Sn7GeAs8Se8 (P2), at 2 GPa | rVV10 (remark: without LO-TO splitting) | ω_max(Γ) 265 cm-1
LiGaS2 (I-42d) | DFT-PBEsol (remark: without LO-TO splitting) | ω_max(Γ) 380 cm-1
2H-GaAs, +3% biaxial strain parallel to (11-20), zero out-of-plane strain | DFT-r2SCAN (remark: without LO-TO splitting) | ω_max(Γ) 252 cm-1; vs experiment: GaAs (P63mc): highest zone-centre phonon 267 cm⁻¹ (nanostructure, Raman scattering at room temperature)
chalcopyrite CuAlS2, (110) in-plane biaxial strain of -3% | DFT-PBEsol (remark: without LO-TO splitting) | ω_max(Γ) 456 cm-1; vs experiment: unstrained CuAlS2 (I-42d): highest zone-centre phonon 446 cm⁻¹ (single crystal, 300 K, Raman scattering)
ZrN (P-62m) | DFT-HSE06 (remark: without LO-TO splitting) | ω_max(Γ) 711 cm-1
Pb2AlNbO6 (Fm-3m) | DFT-r2SCAN (remark: without LO-TO splitting) | ω_max(Γ) 814 cm-1
Cu3TaS2Te2 (Cmm2), at 2 gigapascals | DFT-r2SCAN (remark: without LO-TO splitting) | ω_max(Γ) 408 cm-1
Hg2SeTe (R3m), +3% biaxial strain in the (11-20) plane | DFT-r2SCAN (remark: without LO-TO splitting) | ω_max(Γ) 158 cm-1
CV2 (P-3m1), +2.4% uniaxial strain along [11-20] | DFT (LDA) (remark: doubtful: the cells may differ in a second way, such as a distortion that only some of them made, so their differences needn't come from the stated change; without LO-TO splitting) | ω_max(Γ) 764 cm-1
Sc2Ag3 (I4/mmm), at 5 GPa | DFT-PBEsol (remark: without LO-TO splitting) | ω_max(Γ) 251 cm-1
Cd3Zn2S3Se2 (R3m) | Stillinger-Weber (force field) (remark: without LO-TO splitting) | ω_max(Γ) 425 cm-1
AgAuAl2O4 (P-6m2), uniaxially strained by +1% along [0001] | DFT-r2SCAN (remark: without LO-TO splitting) | ω_max(Γ) 794 cm-1
ZnLa2 (P4/mmm) | DFT-HSE06 (remark: without LO-TO splitting) | ω_max(Γ) 119 cm-1
BaBiBO4 (C2/m) | r2SCAN+D3(BJ)-ATM (remark: without LO-TO splitting) | ω_max(Γ) 1293 cm-1
AsSeCl (P3m1), (0001) in-plane biaxial strain of -1.5% | HSE06+D3 (remark: without LO-TO splitting) | ω_max(Γ) 299 cm-1
Ti2NbPt (Fm-3m) | DFT-PBEsol (remark: without LO-TO splitting) | ω_max(Γ) 253 cm-1
MgCd3HgSe5 (R3m) | PET-OMat-S+D3(BJ) (machine-learned potential) (remark: without LO-TO splitting) | ω_max(Γ) 298 cm-1
BeCd3TeS3 (R3m) | PBEsol+D3 (remark: without LO-TO splitting) | ω_max(Γ) 491 cm-1
In2Al2PAs3 (P3m1), (10-10) in-plane biaxial strain of -1.2% | DFT-PBEsol (remark: without LO-TO splitting) | ω_max(Γ) 429 cm-1
Hg3ZnTe4 (Amm2), at 4 GPa | SOGGA11 (remark: without LO-TO splitting) | ω_max(Γ) 198 cm-1
Ta2CrIr (P4/mmm), at 4 gigapascals | DFT-PBEsol (remark: without LO-TO splitting) | ω_max(Γ) 278 cm-1
Sc2Te (P63/mmc) | DFT-PBEsol (remark: without LO-TO splitting) | ω_max(Γ) 260 cm-1
Sr2PtZn (R3m) | DFT-PBEsol (remark: without LO-TO splitting) | ω_max(Γ) 194 cm-1
HfMoPt4 (Pmmm) | DFT-r2SCAN (remark: without LO-TO splitting) | ω_max(Γ) 193 cm-1